Crystal; Symmetry; Case; Theory; Volume [Å³/atom]; observed
AlGaO3; R32, rhombohedral; biaxial ε_∥ = +1%, (0001) plane; PET-OMAD-S (machine-learned potential); 9; -
Al4W9Ti3; C2, monoclinic; biaxial ε_∥ = -0.8%, (001) plane; EAM (force field); 17; -
ReThB4; Cmmm, orthorhombic; -; DFT (PBEsol); 11; -
simple cubic elemental bismuth; Pm-3m, cubic; -; rSCAN; 35; Bi (R-3m): volume 35.39 Å³/atom (diffraction)